{"compound": "CsTmS2", "space_group": "P6_3/mmc, No. 194", "method": "r2SCAN+rVV10", "volume [Å³/atom]": 27.6}
{"compound": "Sr2Mg(BO3)2", "space_group": "C2/m, No. 12", "method": "DFT-r2SCAN", "formation energy [eV/atom]": -3.05}
{"compound": "NdCuO2", "space_group": "P6_3/mmc, No. 194", "method": "DFT-r2SCAN", "volume [Å³/atom]": 17.2, "expt.": "NdCuO2 (R-3m): volume = 16.99 Å³/atom (diffraction)"}
{"compound": "Rb4In2O3", "space_group": "C2/m, No. 12", "method": "optB86b-vdW", "volume [Å³/atom]": 26.6}